Calculated properties

Crystal & Symmetry & Functional & Enthalpy of formation [eV atom⁻¹] & observed \\
\hline
CsTaSe5 & P2_1, monoclinic & r²SCAN+rVV10 & -0.74 & - \\
MgAuGa2 & P6_3/mmc, hexagonal & r2SCAN & -0.19 & - \\
ScMnBe & P4_122, tetragonal & r2SCAN & -0.12 & - \\
rhombohedral barium cerate & R-3c, rhombohedral & r2SCAN & -3.42 & BaCeO3 (Pnma): formation enthalpy -1690 kJ/mol, or -3.503 eV/atom (298.15 K, solution calorimetry in HCl + KI) \\